Simulation summary

Compound & Symmetry & Case & Theory & Result & lab value \\
\hline
TaVO$_4$F$_2$ & P2$_1$ & - & r2SCAN & calculated band gap 1.63 eV & - \\
YHgP$_3$O$_9$ & P$\bar{6}$c2 & - & r2SCAN & formation enthalpy -2.50 eV/atom & - \\
InPS$_4$ & I$\bar{4}$ & (100) surface & r2SCAN+rVV10 & ionization potential 6.60 eV & - \\
beryllium-doped GaAs with a dopant concentration of 10^19.88 cm⁻³, annealed at 550 °C after growth at 1000 °C, an anion share of 0.6 and a hydrogen partial pressure of 10^−1 bar & - & - & VASP (PBEsol) & base-10 logarithm of the hole concentration per cm³ 19.88; log10(compensating charge concentration [cm^-3]) 15.82; log₁₀ of the solubility C$_{sol}$ in cm⁻³ 20.94; supersaturation in energy terms -0.683 eV & - \\
Ba$_2$Pt$_2$Al & Immm & - & PBE & D$_{calc}$ 8.53 g/cm³; energy relative to competing phases 60 meV per atom; cohesive energy E$_c$ 4.41 eV/atom; N(E$_F$) 0.50 per eV per atom & - \\
YSI & Pmmn & - & HSE06+D3 & calculated direct band gap 3.40 eV; D$_{calc}$ 4.27 g/cm³; energy relative to competing phases 24 meV per atom & YSI (hexagonal): density = 4.03 g/cm³ (X-ray density) \\
Ga$_{32}$In$_4$N$_{36}$:Sr & - & - & HSE06 multiphonon capture (equal parabolas, linear coupling) plus radiative capture & log10 hole capture coefficient -7.50 cm³/s & - \\
Pd$_8$B & Pmmm & - & r2SCAN & D$_{calc}$ 11.17 g/cm³; energy relative to competing phases 42 meV per atom; cohesive energy E$_c$ 4.45 eV/atom; N(E$_F$) 1.10 per eV per atom & - \\
MgMnAu4Zn2 & R-3m & - & r2SCAN & formation enthalpy -0.35 eV/atom & - \\
Cu$_3$PaSe$_4$ & P$\bar{4}$3m & - & r2SCAN & formation enthalpy -0.50 eV/atom & - \\
GeS & P$\bar{3}$m1 & - & r2SCAN+D4 & calculated monolayer E$_g$,dir − E$_g$ 0.23 eV; ionisation energy of a free-standing layer 6.46 eV; vacuum level offset ΔE$_{vac}$ between the two sides of an isolated layer 0.56 eV; calculated bulk-to-monolayer band-gap widening 1.27 eV; 2D magnetization M$_{2D}$ of a freestanding layer 0 μB per nm² & - \\
Tl displaced from its lattice site in GaP & - & - & VASP (LDA) & minimum kinetic energy an atom needs to be displaced from its lattice site 14.1 eV; threshold electron energy for displacement 757 keV; Frenkel-pair formation energy E$_{FP}$ 6.39 eV; relaxation volume of the defect pair -2.33 Å^3 & - \\
rhombohedral perovskite CsGeCl$_3$ & - & S$_\text{Cl}$ & the study of a defect (r2SCAN+rVV10, against HSE06's band edges) & defect formation enthalpy at mid-gap E$_F$ under the growth conditions most favourable to the defect -0.23 eV & - \\
Al$_{32}$Ga$_{14}$B$_2$N$_{48}$:Sn & - & - & HSE (32% exact exchange) & energy above the composition-weighted average of the unstrained binaries 81 meV per cation & - \\
PbCuAsS3 & Pmn21 & (110) surface & HSE06, with the vacuum from r2SCAN+rVV10 & IP (HSE06) 5.65 eV; HSE06 electron affinity of the most stable surface 3.97 eV & - \\
RuIn2 & Fm-3m & - & PBE & net spin moment 0.00 μB/atom & - \\
PbThTe$_3$ & Pnma & - & HSE06 & calculated band gap 1.18 eV & - \\
MgMoO$_4$·H$_2$O & Fddd & - & r2SCAN & net spin moment 0.00 μB/atom & - \\
6H-Ba$_3$SrTa$_2$O$_9$ & - & - & r2SCAN & atomic volume 16.5 Å^3/atom & volume = 16.35 Å³/atom (diffraction) \\
SiO2: α-quartz with 1 N, 2 Na and 2 H added, and 1 O removed, in charge state +1, structure f29315 & - & - & r2SCAN & energy change from the start -0.19 eV & - \\
TlI$_2$ & P$\bar{3}$m1 & - & r2SCAN+rVV10 & atomic volume 38.6 Å^3/atom & - \\
LaAl$_6$ & P4$_2$/mnm & - & r2SCAN & D$_{calc}$ 3.64 g/cm³; energy relative to competing phases 40 meV per atom; cohesive energy E$_c$ 3.88 eV/atom; N(E$_F$) 0.37 per eV per atom & - \\
HfSnO4 & Pmn21 & - & r2SCAN+rVV10 & formation enthalpy -2.88 eV/atom & - \\
H/Si$_2$Ge$_2$/Cl under 1% tensile strain at a hole density of 1.25×10¹³ cm⁻² & - & - & VASP (PBE, rigid bands) & ΔE$_g$ (Stark) -144 meV & - \\